First-principles data

Crystal & Symmetry & Case & Method & Remark & Result & measured \\
\hline
SnZrS2Se2 & P2/m & - & rev-vdW-DF2 & - & DOS within ~0.2 eV of EF 0.237 states/eV per atom & - \\
orthorhombic ordered ZnIn₀.₅Al₁.₅ & Fmm2 & - & LDA & - & DOS within ~0.2 eV of EF 0.382 states/eV per atom & - \\
hexagonal Ti & P6/mmm & P = 2 GPa & GFN1-xTB (tight binding) & without LO-TO splitting & ω_max(Γ) 287 cm^-1 & - \\
hexagonal GaZn₃PAs₂ & P6̄m2 & cell parameters taken from Zn₃InPAs₂ & r²SCAN & - & DOS within ~0.2 eV of EF 0.536 states/eV per atom & - \\
cubic GeSe & F4̄3m & - & rev-vdW-DF2 & - & atomic volume 31.4 Å3/atom & GeSe (Pnma): volume = 22.57 Å³/atom (diffraction) \\
trigonal Cu₇GeSi & P3m1 & - & PET-OMat-S (machine-learned potential) & - & second-order elastic constant C11 211.5 GPa; second-order elastic constant C12 106.7 GPa; second-order elastic constant C13 76.23 GPa; second-order elastic constant C33 226.8 GPa; second-order elastic constant C44 22.51 GPa & - \\
CaTiO3 & Amm2 & - & PBE & - & atomic volume 12.0 Å3/atom & CaTiO3 (Pnma): volume = 11.17 Å³/atom (298 K, diffraction) \\
orthorhombic LiSi₂N₃ & Cmc2₁ & sheared by +2.25% between the [100] and [001] axes & HSE06@PBE & - & theoretical energy gap 6.52 eV & unstrained LiSi2N3 (Cmc21): optical gap = 6.4 eV (the energy of exciton creation, at an unstated temperature, by diffuse reflectance) \\
rhombohedral ordered Zr₀.₂Ti₀.₈N & R3̄m & - & AM05 & doubtful: it includes the strain energy of another functional's geometry & formation energy -2.03 eV per atom & - \\
α-quartz SiO₂ & P3₂21 & biaxially strained by +2.4% in the (0001) plane, cell otherwise fixed & PBE & - & mean nearest-neighbor separation 1.627 Å; shortest Si–X distance (X in the first shell) 1.627 Å; longest Si–neighbour distance in the first coordination sphere 1.628 Å & - \\
orthorhombic TiBaO₃ & - & biaxially strained by -1.2% in the (100) plane & HSE06 & - & theoretical direct band gap 4.162 eV & unstrained TiBaO3 (P4mm): smallest direct gap = 3.05 eV (298 K, optical absorption) \\
wurtzite GaSb & P6₃mc & biaxially strained by -3% in the (101̄0) plane, cell otherwise fixed & PET-OMAD-S (machine-learned potential) & - & elastic strain energy 19.87 meV/atom; mean biaxial stress (tension positive) -4.004 GPa & - \\
Mg6ZnS7 & I-4m2 & - & MACE-MPA-0 (machine-learned potential) & - & lowest zone-center optical phonon frequency (negative if imaginary) 51.57 cm^-1 & - \\
IrWO5 & Amm2 & - & PBEsol & - & DOS within ~0.2 eV of EF 0.250 states/eV per atom; Voigt–Reuss–Hill shear modulus 90.38 GPa; E_Hill 239.1 GPa; Poisson's ratio νH in the Hill approximation 0.323; isotropic aggregate VP 6.453 km s⁻¹; transverse wave speed cT in a polycrystalline solid 3.301 km s⁻¹ & - \\
cubic BaZrO3 & Pm-3m & started as R3m & PBEsol & - & energy relative to the Pm3̄m phase 0.02 meV/atom & - \\
SrZn2N2 & P2/m & -1.6% uniaxial strain along [100] & r²SCAN & - & longest Sr–neighbour distance in the first coordination sphere 3.411 Å; mean transverse strain ε_trans 0.475 % & - \\
monoclinic Si₂GeO₆ & C2 & biaxially strained by +1.6% in the (010) plane & GW (G₀W₀@PBE) & - & theoretical direct band gap 7.813 eV & - \\
tetragonal potassium nitride (KN₃) & P4/mmm & cell parameters taken from RbN₃ & PBEsol & - & theoretical direct band gap 3.579 eV & - \\
cubic Fe & Im3̄m & - & r²SCAN & - & magnetization M 2.65 Bohr magnetons per atom & saturation moment per atom = 2.22 μB (from saturation magnetisation) \\
tetragonal ordered Rb₀.₅K₀.₅Br₀.₅I₀.₅ & P4/mmm & biaxially strained by +2.4% in the (001) plane & PBE & - & electron band mass 0.38 m_0 & - \\
orthorhombic TiNbAl₆ intermetallic & Cmmm & - & PET-OMat-S (machine-learned potential) & without LO-TO splitting & ω_max(Γ) 373 cm^-1 & - \\
tetragonal ordered In₀.₇₅Ga₀.₂₅Te & I422 & - & optB88-vdW & - & theoretical direct band gap 0.272 eV & - \\
monoclinic ordered CdS₀.₅Se₀.₅ & Cm & biaxially strained by +0.5% in the (100) plane & PBE & - & atomic volume 27.8 Å3/atom & - \\
monoclinic niobium molybdenum platinum silicide (NbMoPt₄Si₆) & Pm & uniaxially strained by -1.5% along [010] & LAK & - & atomic volume 15.3 Å3/atom & - \\